PET-OMAD-S (machine-learned potential) run on body-centered tetragonal indium metal (remark: doubtful) finished: volume per atom = 26 Å³ per atom [experiment: volume = 26.14 Å³/atom (diffraction)]
SevenNet-l3i5 (machine-learned potential) run on Fe4CoNiPt2 [Pmmm], 1/1 superlattice finished: volume per atom = 13 Å³ per atom
GFN1-xTB (tight binding) run on ordered Al0.5Ga0.5Sb0.25As0.75 [R3m] finished: volume per atom = 24 Å³ per atom
PET-OMat-S (machine-learned potential) run on ordered In0.5Ga0.25Al0.25As [Pm] finished: volume per atom = 27 Å³ per atom
DFT-PBE run on InGaO3 [R3c] finished: volume per atom = 12 Å³ per atom [experiment: InGaO3 (P63/mmc): volume = 11.42 Å³/atom (diffraction)]
rigid-ion Morse (force field) run on ordered Mg0.5Zn0.5O [P3m1], 1/1 superlattice finished: volume per atom = 12 Å³ per atom
DFT (r2SCAN) run on NaAgCl2 [P4/nmm], 4 + 4 superlattice finished: volume per atom = 21 Å³ per atom
DFT (LDA) run on SnPbCSi [Pmm2], 1/1 superlattice finished: volume per atom = 22 Å³ per atom
DFT-PBEsol run on Ba4BiSb [I4mm], 1/1 superlattice finished: volume per atom = 42 Å³ per atom
WC run on Pt2NiPdSi2 [P-4m2], 2/2 superlattice finished: volume per atom = 15 Å³ per atom
r2SCAN+rVV10 run on TaWSe2S2 [P-6m2], 2/2 superlattice finished: volume per atom = 20 Å³ per atom
MACE-MPA-0 (machine-learned potential) run on ordered In0.5Al0.5Sb0.5As0.5 [P3m1], 1/1 superlattice finished: volume per atom = 29 Å³ per atom
MACE-MPA-0 (machine-learned potential) run on ordered In0.5Al0.5N [P3m1] finished: volume per atom = 13 Å³ per atom
PET-MAD-S 1.6 (machine-learned potential) run on potassium aluminium tetrafluoride [I-4m2] finished: volume per atom = 15 Å³ per atom [experiment: KAlF4 (P4/mbm): volume = 13.04 Å³/atom (diffraction)]
DFT-PBE run on cubic barium metatitanate finished: volume per atom = 13 Å³ per atom [experiment: volume = 12.87 Å³/atom (diffraction)]
MACE-MPA-0+D3(BJ) (machine-learned potential) run on layered perovskite Li2SrTa2O7 [I4/mmm] finished: volume per atom = 12 Å³ per atom [experiment: volume = 11.83 Å³/atom (diffraction)]
revPBE run on CuAu-I-type GaSb0.5As0.5, 1/1 superlattice finished: volume per atom = 28 Å³ per atom
DFT-PBE run on ordered Be4CuMg0.5Cd0.5 [P-4m2], 2/2 superlattice finished: volume per atom = 10 Å³ per atom
DFT-PBEsol run on Zr2TaTiSi4 [Pm], 1 + 1 superlattice finished: volume per atom = 16 Å³ per atom
DFT-PBE run on ordered AlSb0.5As0.5 [P-4m2], 4/4 superlattice finished: volume per atom = 27 Å³ per atom
PET-MAD-S 1.6 (machine-learned potential) run on ordered Zn0.25Cd0.25Hg0.5S [Pm], 2/2 superlattice finished: volume per atom = 24 Å³ per atom
DFT-PBE run on ordered Al0.5Ga0.5N [P-3m1], 4/4 superlattice finished: volume per atom = 11 Å³ per atom
DFT-PBEsol run on PbSnTeSe [P4/mmm] finished: volume per atom = 30 Å³ per atom
Stillinger-Weber (force field) run on wurtzite HgSe [P63mc] finished: volume per atom = 28 Å³ per atom [experiment: HgSe (F-43m): volume = 28.07 Å³/atom (diffraction)]